Computed values

Compound  Symmetry  Case  Functional  Remark  Result  experiment
stannite CZSiS  -  -  r²SCAN  -  V/N 18 Å³/atom  Cu2ZnSiS4 (Pmn21): volume 18.26 Å³/atom (296 K, diffraction)
Ni12InSi3  P4/mmm  -  PBEsol  without LO-TO splitting  highest-frequency Γ mode without LO–TO splitting 334 cm^-1  -
rutile-type silicon(IV) oxide  -  -  AFQMC  -  cohesive energy 6.372 eV per atom  cohesive energy 1809.7 kJ/mol (stishovite, 298 K, enthalpy of atomisation from thermochemical data)
orthorhombic Pb3SnSeTe2S  Pmm2  -1.6% biaxial strain in the (001) plane  HSE06  -  length of lattice vector a 4.330 Å; unit cell dimension b 6.215 Å  -
orthorhombic Hf3NbCN2  Imm2  +1% uniaxial strain along [001]  SOGGA11  -  V/N 13 Å³/atom  -
cubic Cr4NiGaS8  F-43m  -  MACE-MPA-0 (machine-learned potential)  -  GH 36.09 GPa; VRH Young's modulus 92.60 GPa; C11 112.2 GPa; C12 50.55 GPa; C44 40.12 GPa; Poisson's ratio (Voigt–Reuss–Hill average) 0.283  -
UPt2Ge2  P4/nmm  -  r²SCAN  -  net spin moment 0.5 μB/atom  -
tetragonal bismuth oxyselenide (Bi2O2Se)  I4/mmm  -0.75% uniaxial strain along [100]  HSE06  -  calculated minimum vertical band gap 2.159 eV; harmonic mean of the directional hole effective masses 0.453 mₑ; ΔE vs. the undeformed cell 0.440 meV per atom; tension-positive uniaxial stress -1.007 GPa  unstrained Bi2O2Se (I4/mmm): hole mass 2.41 m_e (single crystal, longitudinal, ARPES)
trigonal MoReGaC  P-3m1  -  PBEsol+DMFT  -  largest local d moment surviving at long times in the paramagnet 0.121 Bohr magnetons; maximum equal-time d-shell moment 1.750 Bohr magnetons; quasiparticle mass enhancement 1/Z 1.040  -
CoSb2-type iridium dinitride  -  -1.5% biaxial strain in the (100) plane  TM  -  harmonic mean of the directional hole effective masses 0.414 mₑ  -
tetragonal Zr4Cu3  I4/mmm  on the lattice of Ti4Cu3  SOGGA  -  near-Fermi-level density of states (DOS, window half-width ≈ 0.2 eV) 0.539 states/eV per atom  -
cubic GaFe  Pm-3m  -  r²SCAN  doubtful: it relaxed to a cell whose proportions differ from the given one's by over 8%  formation energy 0.0 eV per atom  -
monoclinic Cu2HgSc2S5  Cm  -  PBEsol  -  calculated minimum vertical band gap 1.053 eV  -
Bi4Te2S  R-3m  on the lattice of Sb4Te2S  vdW-DF-cx  -  calculated band gap Eg 0.0 eV  -
monoclinic C8H4N2S2  P2_1/c  at 6 GPa  r²SCAN+D3(BJ)  -  d_max from H to its first coordination shell 1.078 Å; change in cell volume -18.83 %  -
A15 Nb3Si  Pm-3n  +2.4% biaxial strain in the (111) plane, other dimensions held  r²SCAN  -  avg. NN distance rNN 2.664 Å; shortest Nb–X distance (X in the first shell) 2.589 Å; d_max from Nb to its first coordination shell 3.232 Å  -